Simulation summary

With rev-vdW-DF2, we obtain for ZrMoSeSTe2 (space group P3m1) a mass density of 6.387 g/cm3, a ⟨d_NN⟩ of 2.653 Å, an a of 3.512 Å, a unit cell dimension c of 13.47 Å and a Zr-site bond length averaged over the 6 nearest neighbours of 2.787 Å. Calculations on gold (Au) (at 6 GPa) with DFT-PBEsol yield a computed E_g of 0.0 eV. Experimentally, Au (Fm-3m) at ambient pressure has a band gap of 0 eV (a metal, no gap). With DFT-PBEsol, we obtain for Ta₄Co₇Cu intermetallic (space group No. 12) an a of 8.124 Å, a length of lattice vector b of 4.741 Å, a unit cell dimension c of 8.203 Å, a mass density of 13.40 g/cm3, a ⟨d_NN⟩ of 2.472 Å and a β (conventional cell) of 109.7 °. Calculations on a sheet of W2S3Se (+0.5% uniaxial strain in its plane, at right angles to a shortest lattice vector) with GFN1-xTB (tight binding) yield a total energy per atom referenced to zero strain of 0.260 meV per atom and an in-plane uniaxial stress (+ tensile, − compressive) of 0.549 N/m. With DFT-PBE, we obtain for an ultrathin sheet of HfSnSe₂Te₂ (+2% uniaxial strain in its plane, at right angles to a shortest lattice vector) (remark: doubtful) a work function of 5.5 eV. Calculations on TiW (space group Cmmm) (+1% biaxial strain in the (001) plane) with EAM (force field) yield a lowest Γ-point phonon frequency excluding acoustic modes (imaginary reported as negative) of 98.11 cm-1. Calculations on KScZr₂O₆ (potassium scandium zirconium oxide) (space group No. 123) with DFT-PBE yield an atomic volume of 14 Å³ per atom. With MS2, we obtain for L11 PtPd (space group No. 166) (-3% biaxial strain in the (0001) plane) an atomic volume of 14 Å³ per atom.